Simulation summary

r2SCAN meta-GGA gives NiGaO3 [No. 2] a volume of 9.4 Å³ per atom.
r2SCAN meta-GGA predicts that GdBiO3 [No. 148] has a volume of 15.9 Å³ per atom.
r2SCANh gives Cu16Zn8Sn7RuS32 [No. 8] a volume of 19.6 Å³ per atom.
r2SCAN meta-GGA gives Hf24SnSi15 [No. 44] a volume of 18.2 Å³ per atom.
PBE0 gives Li24RuNb7O32 [No. 160] a volume of 9.2 Å³ per atom.
When Bi2Ga4O9 (Pbam) is measured, the volume is 11.52 Å³/atom (293 K, diffraction). r2SCAN+rVV10 predicts that Bi2Ga4O9 [Pbam] has a volume of 12.8 Å³ per atom.
r2SCAN meta-GGA predicts that PtGe2Si21O48 [No. 5] (no spin) has a volume of 12.8 Å³ per atom.
r2SCAN+rVV10 predicts that MgGeTeO6 [No. 102] has a volume of 10.2 Å³ per atom.
When Ta5Sb4 (I4/m) is measured, the volume is 20.62 Å³/atom (293 K, diffraction). r2SCAN meta-GGA predicts that Ta5Sb4 [No. 87] has a volume of 21.1 Å³ per atom.
Measurements on Ta2C (P-3m1) find a volume of 13.77 Å³/atom (293 K, diffraction). r2SCAN meta-GGA predicts that tantalum hemicarbide (Ta2C) [No. 166] has a volume of 13.9 Å³ per atom.
HSE06+D3 gives K2SrSnSe4 [No. 121] a volume of 27.9 Å³ per atom.
r2SCAN+rVV10 gives LiScBr4 [No. 10] a volume of 26.5 Å³ per atom.